Calculated properties

Compound	Symmetry	Case	measured	Method	Calculated smallest valence-to-conduction band gap at the same k-point [eV]
ordered In0.5Ga0.5N	R3m, no. 160	biaxially strained by -1% in the (0001) plane	In0.5Ga0.5N (alloy, wurtzite, P63mc): band gap = 1.75 eV (film, 295 K, optical absorption)	r2SCAN0	2.193
rhombohedral germanium monotelluride	-	uniaxial strain ε = +2% along [11-20]	-	TPSSh	1.126
Mo3S4SeTe	Cm, no. 8	at a pressure of 6 GPa	-	HSE06+D3(BJ)	1.750
NaO (disodium peroxide)	P63/mmc, no. 194	-	-	DFT (PBEsol)	1.768
NaYSe2	P-3m1, no. 164	-	-	r2SCAN meta-GGA	3.052
Fr3CsBr4F4	Amm2, no. 38	-	-	r2SCAN meta-GGA	2.938
Bi2O2S	P-3m1	+2% biaxial strain in the (0001) plane, other dimensions held	-	DD-r2SCANH	2.751
HfPbGe2O8	C2/m, no. 12	-	-	r2SCAN-L	1.170
CdAl2Te4	P-42m, no. 111	-	-	GW (G0W0 from HSE06)	2.677
ordered K1.5Rb0.5InSb	Pm, no. 6	-	-	HSE06 hybrid DFT	0.767
MgCd3Te4	I-42m	-	-	HISS+SOC	1.971
HfZrPtSe6	P3m1	+0.5% biaxial strain in the (0001) plane	-	r2SCAN+SOC	0.945